Q: What does BEEF-vdW give for AuGaS₂ [I4̄2d, tetragonal] (in the AgGaS₂ lattice) (remark: without LO-TO splitting)?
A: The ω_max(Γ) is 324 cm^-1.

Task: estimate the HSE12s result for AgCd₂Fe [P4/mmm, tetragonal] (remark: doubtful; without LO-TO splitting).
Answer: ω_max(Γ) 166 cm^-1

Task: estimate the r2SCAN result for Al₆MoTi₄W [C2/m, monoclinic] (+1.6% uniaxial deformation along [010]) (remark: without LO-TO splitting).
Answer: ω_max(Γ) 365 cm^-1

Task: estimate the PET-MAD-S 1.6 (machine-learned potential) result for I₂K₂NaORb [I4mm, tetragonal] (remark: without LO-TO splitting).
Answer: ω_max(Γ) 361 cm^-1

Task: estimate the r2SCAN result for O₃ScY [P6₃/mmc, hexagonal] (remark: without LO-TO splitting).
Answer: ω_max(Γ) 694 cm^-1

Q: What does r2SCAN give for KMgBO3 [C2/c] (remark: without LO-TO splitting)?
A: The ω_max(Γ) is 1285 cm^-1.

Q: What does BEEF-vdW give for PtS₂Se₂Ti [P3̄m1, trigonal] (under an applied pressure of 6 GPa) (remark: without LO-TO splitting)?
A: The ω_max(Γ) is 340 cm^-1.

Task: estimate the PET-OMat-S (machine-learned potential) result for AsLaNRu [P4/nmm, tetragonal] (remark: without LO-TO splitting).
Answer: ω_max(Γ) 603 cm^-1

Q: What does PET-OMAD-S (machine-learned potential) give for MoPtRh [I4mm, tetragonal] (remark: without LO-TO splitting)?
A: The ω_max(Γ) is 253 cm^-1.

Task: estimate the PBEsol result for HTeY [P6₃/mmc, hexagonal] (remark: without LO-TO splitting).
Answer: ω_max(Γ) 961 cm^-1

In the lab, unstrained CoSi (P213) shows a highest zone-centre phonon of 420 cm⁻¹ (single crystal, infrared reflectivity).
Q: What does HSE06 give for CoSi [Pnma, orthorhombic] (-2.4% (001) biaxial strain) (remark: without LO-TO splitting)?
A: The ω_max(Γ) is 493 cm^-1.

Q: What does r2SCAN give for VSe [P63/mmc] (-0.8% biaxial strain in the (0001) plane) (remark: not the ground state; without LO-TO splitting)?
A: The ω_max(Γ) is 253 cm^-1.